Simulation summary

HSE06 run on Cs₂TlCuMn₂Te₄ (space group P4₂/nnm) finished: calculated direct band gap = 1.27 eV
r2SCAN+rVV10 run on Ti(CO3)2 (space group I-42d) finished: calculated direct band gap = 3.18 eV
HSE06 run on SrHfO₃ (space group Pnma) finished: calculated direct band gap = 5.86 eV, calculated Eg (with SOC) = 5.75 eV [experimental value: SrHfO3 (Pnma): band gap 6.1 eV (film, spectroscopic ellipsometry)]
HSE06 run on Ce₂CoSe₄ (space group P2₁) finished: calculated direct band gap = 2.30 eV
r2SCAN run on Ca₃ScAlSb₄ (space group Cmc2₁) finished: calculated direct band gap = 0.48 eV
r2SCAN run on Dy₂O₃ (space group R3̄c) (remark: 4f levels left out) finished: calculated direct band gap = 5.04 eV [experimental value: Dy2O3 (Ia-3): band gap 5.0 eV]
r2SCAN run on Sc₃GaN₄ (space group Pmn2₁) finished: calculated direct band gap = 0.42 eV
HSE06 run on Ca₃C₃Se (space group P6̄m2) finished: calculated direct band gap = 2.77 eV